Task: estimate the r2SCAN result for the Ni-V-Ga compound Ni₂VGa (I4/mmm, #139).
Answer: volume 11.9 Å³ per atom
Experimentally, Ni2VGa (Fm-3m) has a volume of 12.23 Å³/atom (diffraction).

Task: estimate the PBEsol result for the cerium neptunium oxide Ce₃NpO₈ (R3̄m, #166).
Answer: density 8.36 g cm⁻³, energy above the lowest-energy combination of other phases 0 meV/atom and density of states at the Fermi level 1.02 per eV per atom